{"compound": "Cd2MgTe3", "space_group": "P3m1, #156", "method": "mBJ", "calculated VBM–CBM gap [eV]": 2.05}
{"compound": "STeV", "space_group": "P3m1, #156", "method": "r2SCAN+rVV10", "calculated VBM–CBM gap [eV]": 0.00}
{"compound": "fergusonite LuNbO4", "system": "+2.4% uniaxial strain parallel to [100]", "method": "SCAN+rVV10", "calculated VBM–CBM gap [eV]": 4.16}
{"compound": "LuCoH6", "space_group": "R-3m", "system": "+0.75% biaxial strain in the (0001) plane", "method": "DD-RSH-CAM", "calculated VBM–CBM gap [eV]": 3.06}
{"compound": "C3N3TaTi5", "space_group": "P4mm, #99", "method": "HSE06 hybrid DFT", "calculated VBM–CBM gap [eV]": 0.00}
{"compound": "AlCuTiZn", "space_group": "F-43m, #216", "system": "lattice fixed to that of TiPdZnAl", "method": "HSE06 hybrid DFT", "calculated VBM–CBM gap [eV]": 0.00}
{"compound": "ordered Mg0.25Cd0.5Zn0.25Te", "space_group": "R3m, #160", "method": "PBE0", "calculated VBM–CBM gap [eV]": 2.38}
{"compound": "CoMn2Ni9", "space_group": "P-3m1, #164", "method": "HSE06 hybrid DFT", "calculated VBM–CBM gap [eV]": 0.00}
{"compound": "CaAgAl4Ge2", "space_group": "R-3m", "method": "HSE06 hybrid DFT", "calculated VBM–CBM gap [eV]": 0.00}
{"compound": "Cs2SrCaAs2", "space_group": "P-4m2", "method": "GW (G0W0@r2SCAN)", "calculated VBM–CBM gap [eV]": 2.22}
{"compound": "MnCo4Ga3", "space_group": "R-3m", "system": "-1.2% biaxial strain in the (0001) plane", "method": "HSE06 hybrid DFT", "calculated VBM–CBM gap [eV]": 0.00}
{"compound": "Co2GePSr", "space_group": "I4mm, #107", "method": "WC", "calculated VBM–CBM gap [eV]": 0.00}
{"compound": "InSSeTi", "space_group": "R3m, #160", "method": "r2SCAN-L", "calculated VBM–CBM gap [eV]": 0.00}
{"compound": "ordered CdSe0.8Te0.2", "space_group": "R3m, #160", "method": "r2SCAN meta-GGA", "calculated VBM–CBM gap [eV]": 0.47, "experiment": "CdSe0.8Te0.2 (alloy, P63mc): band gap = 1.56 eV (film, optical absorption)"}
{"compound": "BaNbO6Ta", "space_group": "Cm, #8", "system": "+1.5% uniaxial strain parallel to [001]", "method": "TASK", "calculated VBM–CBM gap [eV]": 4.56}
{"compound": "CClO2Pb", "space_group": "C2/m, #12", "method": "TPSSh", "calculated VBM–CBM gap [eV]": 3.95}